Computed values

Compound	Symmetry	System	Theory	Calculated Eg (direct) [eV]	experiment
rhombohedral ordered Sc₀.₅Ga₀.₅N	R3̄m, No. 166	uniaxially strained by +3% along [112̄0], zero transverse strain	GGA-PBEsol	2.541	-
M'-type YTaO₄	-	+1.6% (001) biaxial strain, out-of-plane dimension fixed	GGA-PBEsol	4.461	unstrained YTaO4 (C2/c): optical gap = 5.0 eV (single crystal, absorption edge from Tauc plots of polarized transmittance)
tetragonal Pb₃Tl₂O₅F₂	I4/mmm, No. 139	-	GGA-PBEsol	1.411	-
orthorhombic TiSiO₄	Cmmm, No. 65	+2% uniaxial deformation along [001]	PBE0	3.351	-
YAlO3	R32	-	HSE06@PBE	6.165	-
trigonal SnSi₅C₆	P3m1, No. 156	+2.25% (0001) biaxial strain, out-of-plane dimension fixed	GFN1-xTB (tight binding)	2.606	-
platinum thallium bismuth bromide (Pt₄Tl₂Bi₃Br₃)	-	nanosheet, lattice fixed to that of Pt₄Tl₂Bi₃I₃	HSE06@PBE	1.761	-
Sc2InAlN4	P2/m	-3% biaxial strain in the (010) plane	GGA-PBE	1.403	-
rhombohedral ordered AlP₀.₆As₀.₄	R3m, No. 160	uniaxially strained by +2% along [0001], zero transverse strain	GGA-PBE	2.039	-
cubic indium fluoride (InF₃)	Fm3̄m, No. 225	-	WC	1.278	InF3 (R-3c): band gap = 8.2 eV
Cd3Mg3S5Se	Pmm2	-	RPBE	1.053	-
orthorhombic calcium lead hafnium oxide (CaPbHf₂O₆)	Amm2, No. 38	10 GPa	mBJ	4.053	-
orthorhombic GaAl₂P₂As	Imm2, No. 44	-	HSE06@PBE	2.258	-
orthorhombic sodium lithium silver fluoride (Na₂LiAg₂F₅)	Imm2, No. 44	-	TPSS	1.443	-
cubic SiO₂	Fd3̄m, No. 227	(111) plane strained biaxially by -0.5%	PBE0@PBE	7.949	unstrained SiO2 (P42/mnm): optical gap = 8.75 eV (single crystal, 290 K, optical absorption threshold)
rhombohedral KAgBrI	R3m, No. 160	1.5 GPa	GGA-PBE	2.295	-
Mg3GeO4	Cm	+3% biaxial strain in the (010) plane, other dimensions held	LDA	2.323	-
tetragonal ordered Ga₀.₅Al₀.₅N	P4/mmm, No. 123	(001) plane strained biaxially by -1.6%	GGA-PBEsol	2.407	-
GeTiO4	Pmn21	-	GGA-PBEsol	1.610	-
WMoO4	P-6m2	-2% biaxial strain in the (0001) plane	HSE06@PBE	2.196	-
monoclinic rubidium sodium gold sulfide (RbNaAu₆S₄)	Cm, No. 8	-	PBEsol+D3(BJ)	1.101	-
orthorhombic strontium zirconium tin oxide (Sr₂ZrSnO₆)	Amm2, No. 38	-	PBE0	5.521	-
Zn4Te3S	Cm	+1% uniaxial strain along [010]	HSE06@PBE	1.471	-
trigonal indium gallium arsenide (InGa₂As₃)	P3m1, No. 156	-	HSE	0.703	-